formula & symmetry & case & functional & remark & result & experiment \\
\hline
InSbSeTe$_2$ & R3m, rhombohedral & - & PBE+D3(BJ) & - & calculated bandgap energy 0.00 eV & - \\
Eu2CuO4 & I4/mmm & - & GGA-PBEsol & - & density 8.112 g/cm³; average nearest-neighbor distance ⟨d$_{NN}$⟩ 2.133 Å; a 3.866 Å; c lattice constant 11.82 Å; Eu-site bond length averaged over the 4 nearest neighbours 2.283 Å & a = 3.901, c = 11.903 Å (X-ray powder diffraction) \\
S$_4$TaW & P$\bar{3}$m1, trigonal & +2.4% equibiaxial strain in (0001) & PBE+D3(BJ) & - & lattice strain perpendicular to the (0001) planes -0.624 % & - \\
BGa$_2$P$_4$Sc & Pm, monoclinic & - & DFT-LDA & - & m$_e$* 0.45 m_e & - \\
TiZrTaV & Pmm2 & - & MACE-MPA-0 (machine-learned potential) & - & ΔH$_f$ 0.15 eV per atom & - \\
K2AgBr3 & P-3m1 & on the lattice of K2AgCl3 & GGA-PBEsol & - & average nearest-neighbor distance ⟨d$_{NN}$⟩ 2.930 Å; Br-site bond length averaged over the 6 nearest neighbours 2.975 Å & - \\
cuprostibite (dicopper antimonide) & - & +0.75% equibiaxial strain in (001) & PBE+rVV10L & - & density of states within about 0.2 eV of the Fermi energy 0.316 states/eV per atom & - \\
MgCdGe2O4 & Pm & on the lattice of MgCdSn2O4 & GGA-PBE & - & m$_e$* 0.37 m_e & - \\
Ba$_2$NbO$_6$Sc & Pmm2, orthorhombic & +2.4% biaxial strain in (010), no Poisson relaxation & r²SCAN & - & reciprocal of the direction-averaged inverse hole effective mass 1.745 m_e; energy relative to the unstrained structure 14.42 meV per atom; average in-plane stress (σ$_{xx}$ + σ$_{yy}$)/2 (tensile > 0) 6.783 GPa & - \\
CrO$_2$Pt & C2/m, monoclinic & +3.6% strain along the [001] axis, no transverse cell relaxation & GGA-PBEsol & - & density of states within about 0.4 eV of the Fermi energy 0.247 states/eV per atom; highest spin magnetic moment among all atomic sites 2.557 Bohr magnetons; energy relative to the unstrained structure 24.40 meV per atom; stress along the uniaxial loading direction (positive for tension) 19.61 GPa & - \\
Cd3ZnSe4 & Cm & - & GGA-PBE & - & Se-site bond length averaged over the 4 nearest neighbours 2.631 Å & - \\
Co$_4$Hf$_3$Ni$_2$Si$_6$ & C2/m, monoclinic & - & PET-OMat-S (machine-learned potential) & - & lowest zone-center optical phonon frequency (negative if imaginary) 87.44 cm⁻¹ & - \\
cubic strontium difluoride & - & +0.5% equibiaxial strain in (110) & GW (G0W0@PBE) & - & calculated bandgap energy 10.16 eV & - \\
CP$_4$Zr$_4$ & I4/mmm, tetragonal & - & GGA-PBEsol & doubtful: the cell is unstable against strain in DFT & elastic stiffness constant C$_{11}$ 110.8 GPa; elastic stiffness constant C$_{12}$ 139.7 GPa; elastic stiffness constant C$_{13}$ 69.31 GPa; elastic stiffness constant C$_{33}$ 91.97 GPa; elastic stiffness constant C$_{44}$ -4.74 GPa & - \\
Th$_2$Zn & I4/mcm, tetragonal & - & SevenNet-0 (machine-learned potential) & - & atomic volume 27.0 A^3/atom & volume 27.33 Å³/atom (diffraction) \\
NbO$_4$Ti & P$\bar{4}$m2, tetragonal & - & GGA-PBE & - & atomic volume 10.6 A^3/atom & - \\
NbS$_8$TaW$_2$ & Pmm2, orthorhombic & - & GFN1-xTB (tight binding) & - & bulk modulus K 59 GPa & - \\
Au4C2Ge & R3m & - & GGA-PBE & doubtful: it includes the strain energy of another functional's geometry & ΔH$_f$ 1.14 eV per atom & - \\
In$_2$Tl & P6/mmm, hexagonal & in the TlBi$_2$ lattice & GGA-PBE & - & density of states within about 0.2 eV of the Fermi energy 0.557 states/eV per atom; mean Fermi speed 8.787 10⁵ m/s & - \\
N$_5$Zr$_8$ & P$\bar{4}$m2, tetragonal & - & PET-OMat-S (machine-learned potential) & - & elastic stiffness constant C$_{44}$ 80.13 GPa; ν$_{VRH}$ 0.284; longitudinal wave speed c$_L$ in a polycrystal 6.354 km/s; transverse wave speed c$_T$ in a polycrystalline solid 3.487 km/s; θ$_D$^el 469.1 K & - \\
zinc-blende manganese mononitride & F$\bar{4}$3m, cubic & -2% equibiaxial strain in (110) & PET-OMat-S (machine-learned potential) & - & atomic volume 9.8 A^3/atom & - \\
GeNiPtSi & P2$_1$, monoclinic & - & SCAN & - & density of states within about 0.2 eV of the Fermi energy 0.396 states/eV per atom & - \\
3C-carborundum & - & -1% equibiaxial strain in (111) & DFT-LDA & - & calculated smallest valence-to-conduction band gap at the same k-point 4.454 eV & unstrained SiC (3C, F-43m): smallest direct gap 6.0 eV (298 K) \\
TaMo & Cmmm & +1.5% biaxial strain in the (100) plane & GGA-PBE & - & first-shell Mo bond distance (max.) 2.854 Å; lattice strain perpendicular to the (100) planes -1.254 % & - \\
LuIn3 & Pm-3m & - & PET-OMat-S (machine-learned potential) & without LO-TO splitting & highest optical phonon frequency at Γ 131 cm⁻¹ & - \\
Co$_4$FeNi & P3m1, trigonal & +1% equibiaxial strain in (0001) & r²SCAN & - & net magnetic moment μ 1.71 Bohr magnetons per atom & - \\
GeO$_8$Si$_3$ & C2, monoclinic & - & AM05 & - & atomic volume 15.3 A^3/atom & - \\
Co$_3$Fe$_5$ & Cmmm, orthorhombic & -1.5% equibiaxial strain in (001) & MEAM (force field) & - & atomic volume 11.3 A^3/atom & - \\
CrN$_2$Nb & P4/mmm, tetragonal & -3% strain applied along the [100] axis & r²SCAN & - & density of states within about 0.2 eV of the Fermi energy 0.419 states/eV per atom; mean Fermi speed 6.244 10⁵ m/s; spin polarization near the Fermi level 9.21 %; highest spin magnetic moment among all atomic sites 2.800 Bohr magnetons & - \\
MgZn4O5 & R3m & +2% biaxial strain in the (10-10) plane & GGA-PBEsol & - & calculated smallest valence-to-conduction band gap at the same k-point 0.789 eV & Zn0.8Mg0.2O (alloy, Fm-3m): smallest direct gap 4.73 eV (film, abstract says band gap) \\
SSe$_7$W$_4$ & P3m1, trigonal & +1% equibiaxial strain in (0001) & PBE+D3(BJ) & - & calculated smallest valence-to-conduction band gap at the same k-point 0.983 eV & - \\
RuCoNi2Si8 & Cmmm & at 12 GPa & SCAN & - & density of states within about 0.4 eV of the Fermi energy 0.212 states/eV per atom & - \\